Simulation summary

crystal & symmetry & case & theory & remark & result & observed \\
\hline
Li$_{2}$CaHfF$_{8}$ & I$\bar{4}$, No. 82 & - & r2SCAN+rVV10 & - & calculated widest gap near the Fermi level 7.828 eV; calculated gap between filled and empty levels 7.828 eV & - \\
CsBeBr$_{3}$ & R3m, No. 160 & Cl atom occupying a Br lattice site (Cl$_\text{Br}$), 1 in 27 & DFT-HSE06 & doubtful: it relaxed to a cell whose proportions differ from the given one's by over 8% & calculated widest gap near the Fermi level 5.520 eV; calculated gap between filled and empty levels 5.520 eV & - \\
Ga$_{8}$P$_{5}$As$_{3}$ & P1, No. 1 & Sb atom occupying an As lattice site (Sb$_\text{As}$) (site 3 of 3), 1 in 6 & revM06 & - & calculated widest gap near the Fermi level 3.188 eV; calculated gap between filled and empty levels 3.188 eV & - \\
In$_{4}$Al$_{4}$P$_{5}$Sb$_{3}$ & Pm, No. 6 & neutral P-on-Sb antisite (P$_\text{Sb}$) (next to 1 Al and 3 In), 64-atom cell & RS-DDH+SOC & - & calculated widest gap near the Fermi level 0.824 eV; calculated gap between filled and empty levels 0.824 eV & - \\
beta-Al$_{2}$TiO$_{5}$ & Cmcm, No. 63 & Cu atom occupying an Al lattice site (Cu$_\text{Al}$), 1 in 12 & DD-PBE0 & doubtful & calculated widest gap near the Fermi level 3.188 eV & - \\
Ba$_{2}$ZrTiO$_{6}$ & P4mm, No. 99 & - & RS-DDH & - & calculated widest gap near the Fermi level 4.347 eV; calculated gap between filled and empty levels 4.347 eV & Ba2ZrTiO6 (alloy, Pm-3m): band gap = 3.3 eV (diffuse reflectance) \\
HP2-SiS$_{2}$ & - & Ni atom occupying a Si lattice site (Ni$_\text{Si}$) (site 3 of 3), 1 in 12 & r2SCANh & doubtful & calculated widest gap near the Fermi level 1.812 eV & - \\
RbPO$_{2}$H$_{2}$ & Pnma, No. 62 & Cs atom occupying a Rb lattice site (Cs$_\text{Rb}$), 25% Cs & B1WC & - & calculated widest gap near the Fermi level 6.571 eV; calculated gap between filled and empty levels 6.571 eV & - \\
TeO$_{2}$ & C2/c, No. 15 & - & DFT-HSE06 & - & calculated widest gap near the Fermi level 3.756 eV; calculated gap between filled and empty levels 3.756 eV & TeO2 (P41212): optical gap = 3.5 eV \\
Cd$_{2}$Zn$_{3}$Te$_{5}$ & R3m, No. 160 & - & DFT-r2SCAN & - & calculated widest gap near the Fermi level 1.286 eV; calculated gap between filled and empty levels 1.286 eV & Cd0.4Zn0.6Te (alloy, zincblende, F-43m): optical gap = 1.7 eV (film, direct, thermally evaporated, annealed at 400 C in Ar, UV-VIS-NIR spectroscopy) \\
GaF3 & R-3c & neutral H interstitial, 32-atom cell & DFT-HSE06 & - & calculated widest gap near the Fermi level 7.073 eV; calculated gap between filled and empty levels 0.000 eV & undoped GaF3 (R-3c): band gap = 9.8 eV \\
wurtzite MgSe & - & Ca atom occupying a Mg lattice site (Ca$_\text{Mg}$), 1 in 18 & GW (G0W0 from r2SCAN) & - & calculated widest gap near the Fermi level 4.285 eV; calculated gap between filled and empty levels 4.285 eV & undoped MgSe (zinc blende, F-43m): band gap = 4.05 eV (300 K) \\
CsKZnSn & Amm2, No. 38 & neutral Cs vacancy defect (v$_\text{Cs}$), 32-atom cell & DFT-PBEsol & doubtful: the moment doesn't fit the electron count, so bands are partly filled on this k-mesh & calculated widest gap near the Fermi level 0.356 eV; calculated gap between filled and empty levels 0.000 eV & - \\
Cs2ZnPo2 & C2/c & Al substituting for Zn, 1 in 6 & optB86b-vdW & doubtful: the moment doesn't fit the electron count, so bands are partly filled on this k-mesh & calculated widest gap near the Fermi level 1.327 eV; calculated gap between filled and empty levels 0.000 eV & - \\
SrBi$_{2}$O$_{4}$ & C2/m, No. 12 & K atom occupying a Sr lattice site (K$_\text{Sr}$), 1 in 4 & r2SCAN+D3(BJ)-ATM & - & calculated widest gap near the Fermi level 2.477 eV; calculated gap between filled and empty levels 0.494 eV & - \\
Rb$_{2}$PdSe$_{2}$ & Immm, No. 71 & Cs atom occupying a Rb lattice site (Cs$_\text{Rb}$), 1 in 16 & DFT-HSE06 & - & calculated widest gap near the Fermi level 1.798 eV; calculated gap between filled and empty levels 1.798 eV & - \\